First-principles data

Calculations on GeNi8Si7 [Cm, No. 8] with r²SCAN (remark: doubtful: it includes the strain energy of another functional's geometry) yield an enthalpy of formation of -0.4 eV per atom. Calculations on AlB2-type B2Cr [P6/mmm, No. 191] with RPBE (remark: doubtful: it includes the strain energy of another functional's geometry) yield an enthalpy of formation of -0.3 eV per atom. In experiments on it, the formation enthalpy is -129.8 kJ/mol (hexagonal). Calculations on GaP2Sc [P3m1, No. 156] with rSCAN (remark: doubtful: it includes the strain energy of another functional's geometry) yield an enthalpy of formation of -0.8 eV per atom. Calculations on AlN4ScY2 [R3m, No. 160] (R3m-type order, 10% pairs of dissimilar atoms) with GGA-PBEsol yield an enthalpy of formation of -1.6 eV per atom. Calculations on SeTe3W2 [Pm, No. 6] with r2SCAN+rVV10 (remark: doubtful: it includes the strain energy of another functional's geometry) yield an enthalpy of formation of -0.2 eV per atom. Calculations on NbSi4TaTi2 [Pmm2, No. 25] with GGA-PBEsol yield an enthalpy of formation of -0.5 eV per atom. Calculations on h-BN [P63/mmc] (started as P63/mmc) with MACE-MPA-0 (machine-learned potential) (remark: doubtful: it includes the strain energy of another functional's geometry) yield an enthalpy of formation of -1.3 eV per atom. Experimentally, it has a formation enthalpy of -252.5 kJ/mol, or -1.308 eV/atom (hexagonal, 298 K). Calculations on HgPbSTe [Pmm2, No. 25] with SCAN (remark: doubtful: it includes the strain energy of another functional's geometry) yield an enthalpy of formation of -0.2 eV per atom. Calculations on Al2Co [Cmmm, No. 65] with LDA yield an enthalpy of formation of -0.4 eV per atom. Calculations on NaPZn [P4/nmm, No. 129] with PBE+SOC (remark: doubtful: it includes the strain energy of another functional's geometry) yield an enthalpy of formation of -0.4 eV per atom. With r2SCAN+D3(BJ), we obtain for S2Se2SnV [P3m1, No. 156] an enthalpy of formation of -0.7 eV per atom. Calculations on Mn2PCl [P3m1] with rVV10 yield an enthalpy of formation of -0.2 eV per atom. Calculations on CaPb2Zn2 [P4/nmm, No. 129] with GGA-PBE yield an enthalpy of formation of -0.1 eV per atom. Calculations on TlGaSeTe [P4/mbm] with GGA-PBEsol yield an enthalpy of formation of -0.4 eV per atom. With r²SCAN, we obtain for Ca3Mg3N4 [P2/m, No. 10] an enthalpy of formation of -0.8 eV per atom. With GGA-PBEsol, we obtain for BFeNiP [Pm, No. 6] an enthalpy of formation of -0.2 eV per atom. With PW91, we obtain for β-N4Si3 an enthalpy of formation of -1.2 eV per atom. Experiment gives it a formation enthalpy of -828 kJ/mol (powder, 298.15 K, fluorine combustion calorimetry). Calculations on Al4P3Sb [Amm2, No. 38] with PBE+D3 (remark: doubtful: it includes the strain energy of another functional's geometry) yield an enthalpy of formation of -0.5 eV per atom. With GGA-PBE, we obtain for CdPbSTe [Pmmn, No. 59] an enthalpy of formation of -0.4 eV per atom. Calculations on Pb2HfTiO6 [I4/m] with GGA-PBE (remark: doubtful: it includes the strain energy of another functional's geometry) yield an enthalpy of formation of -2.5 eV per atom. With r²SCAN, we obtain for O6Pb2SnZr [Amm2, No. 38] (remark: doubtful: it includes the strain energy of another functional's geometry) an enthalpy of formation of -2.2 eV per atom. With r²SCAN, we obtain for NbO5Ta [P1, No. 1] (P1-type order, 67% pairs of dissimilar atoms) (remark: doubtful: it includes the strain energy of another functional's geometry) an enthalpy of formation of -2.9 eV per atom. With PET-OMAD-S (machine-learned potential), we obtain for GaInNSb [P3m1, No. 156] an enthalpy of formation of 0.0 eV per atom. Calculations on GaNaSeTe [P-6m2, No. 187] with LDA yield an enthalpy of formation of -0.2 eV per atom.